Ge2O(BO3)2 (Cm) by DFT-HSE06 → computed smallest direct band-gap energy E_g,dir 6.66 eV
copper gallium oxide Cu3GaO6 (P21/c) by DFT-r2SCAN → mean atomic volume 9.4 Å³/atom
scandium indium fluoride ScInF6 (R-3) by DFT-r2SCAN → bulk elastic modulus 13 GPa
Ni2O(AsO4) (C2/c) by r²SCAN+U → energy by which the lowest altermagnetic ordering is favored over its best non-AM competitor -18.8 meV per magnetic atom
Mn-Ir-Pd-Zn compound Mn2IrPd3Zn3 (P-1) by DFT-r2SCAN → crystal density 10.77 g/cm3, formation energy with respect to competing phases 35 meV atom⁻¹, cohesive energy 3.86 eV/atom, D(E_F) 0.30 per eV per atom
manganese arsenide (Fm-3m) by DFT-r2SCAN → mean atomic volume 17.9 Å³/atom [experiment: MnAs (Pnma): volume 16.73 Å³/atom (diffraction)]
hafnium zirconium nitride HfZr2N4 (Pnma) by DFT-r2SCAN → formation energy from the elements -1.67 eV/atom
VN2O7 (P-1) by r²SCAN+U+rVV10 → formation energy from the elements -0.94 eV/atom
nickel tin nitride Ni3SnN (Pm-3m) by DFT-r2SCAN → bulk elastic modulus 195 GPa
Mg2MnH6 (Fm-3m) by DFT-r2SCAN → net magnetic moment μ 0.11 μB/atom
Fe-Ru-Al compound Fe3RuAl4 (I4/mmm) by DFT-r2SCAN → bulk elastic modulus 140 GPa
AlVBO4 (Pnma) by r²SCAN+U → bulk elastic modulus 190 GPa
nickel iron niobium oxide Ni2FeNbO6 (R3) by PBE0 → computed smallest direct band-gap energy E_g,dir 4.17 eV, crystal density 5.77 g/cm3, formation energy with respect to competing phases 61 meV atom⁻¹
manganese tin sulfide MnSnS2 (Pmn21) by r²SCAN+rVV10 → computed smallest direct band-gap energy E_g,dir 1.57 eV
Tl3HSe2O8 (C2/m) by DFT-HSE06 → computed electronic band gap 4.98 eV
bismuth iridium oxide Bi2IrO5 (Pc) by r²SCAN+rVV10 → mean atomic volume 13.8 Å³/atom
NiTiMoO6 (Pna21) by r²SCAN+U (remark: the magnetic order is undecided) → maximum local moment m_max 1.67 μ_B, J_s 0.24 T, lowest energy among non-FM spin configurations, referenced to FM 0.0 meV per magnetic atom
CrNbN (P4/nmm), double counting: following, bands: pbesol, kelvin: 600 by PBEsol+DMFT at 600 K, paramagnetic → band gap of the paramagnetic state from DMFT 0.0 eV, DFT+DMFT mass enhancement factor 1.20, γ per formula unit (DMFT) 2.9 mJ/(mol K²), max. long-lived local moment m_z (DMFT, PM phase) 0.10 μ_B, largest single-axis instantaneous local moment from dynamical mean-field theory 1.93 μ_B
lanthanum iron nickel silicide La2FeNiSi2 (P4/nmm), u: 7.2, j: 0.88, double counting: fixed, kelvin: 600 by PBEsol+DMFT at 600 K with U = 7.2 eV, J = 0.88 eV and a fixed double counting → relative DMFT spectral weight of the magnetic ions at the poorer gap edge (taken as 0 for no gap or a gap set by a wide band) 0.00 %
La-Ag-Al compound La3Ag3Al2 (P21/m) by DFT-r2SCAN → maximum local moment m_max 0.23 μ_B, J_s 0.00 T, Fermi-level spin polarization magnitude 0.00 %, lowest energy among non-FM spin configurations, referenced to FM -13 meV per magnetic atom
zinc thioaluminate (0001) (R32) by DFT-r2SCAN → specific surface energy 0.30 J m⁻²
iridium osmium oxide IrOs2O6 (P42/mnm) by DFT-r2SCAN → bulk elastic modulus 299 GPa
iron rhodium silicide Fe3Rh5Si2 (P4/mbm) by DFT-r2SCAN → bulk elastic modulus 202 GPa
inverse spinel magnesium orthotitanate (Imma) by DFT-r2SCAN → bulk elastic modulus 160 GPa [experiment: Mg2TiO4 (cubic inverse spinel, Fd-3m): bulk modulus 152 GPa (ultrasonic measurements)]
Tl3HgNi4O14 (R-3m) by DFT-r2SCAN → bulk elastic modulus 203 GPa
iron cobalt boride Fe4CoB3 (I4/mcm) by DFT-PBEsol → mean atomic volume 8.4 Å³/atom
MgZr2SnO6 (Pc) by r²SCAN+rVV10 → mean atomic volume 12.3 Å³/atom
Nb3Cr2In (P-1) by DFT-r2SCAN → maximum local moment m_max 2.50 μ_B, J_s 0.00 T, Fermi-level spin polarization magnitude 0.00 %
Sb2As2Se3 (R-3m) by optB86b-vdW → formation energy from the elements -0.15 eV/atom
manganese vanadium sulfide Mn2VS4 (Pnma) by r²SCAN+rVV10 → formation energy from the elements -1.00 eV/atom
Be2AsN3 (Cmc21) by diffusion Monte Carlo on cohesion (with LDA's fixed nodes, against r²SCAN+rVV10) → cohesive energy correction ΔE_coh from diffusion quantum Monte Carlo -0.17 eV/atom
iridium tantalum niobium oxide IrTaNbO7 (Cc) by r²SCAN+rVV10 → computed electronic band gap 0.00 eV